Task: estimate the r2SCAN+rVV10 result for triclinic C12H4I4O2S4 (P-1) (under biaxial strain of +0.5% in the (100) plane).
Answer: unit-cell edge length a 6.851 angstrom, length of lattice vector b 7.487 angstrom, unit-cell edge length c 9.793 angstrom, density ρ 3.118 g cm⁻³, mean NN distance 1.426 angstrom and distance from oxygen to the closest atom in its first coordination shell 1.239 angstrom
When C12H4I4O2S4 (P-1) is measured, a = 7.1, b = 7.729, c = 9.751 Å (single crystal, 300 K, synchrotron single-crystal X-ray diffraction, on the paper's own axes).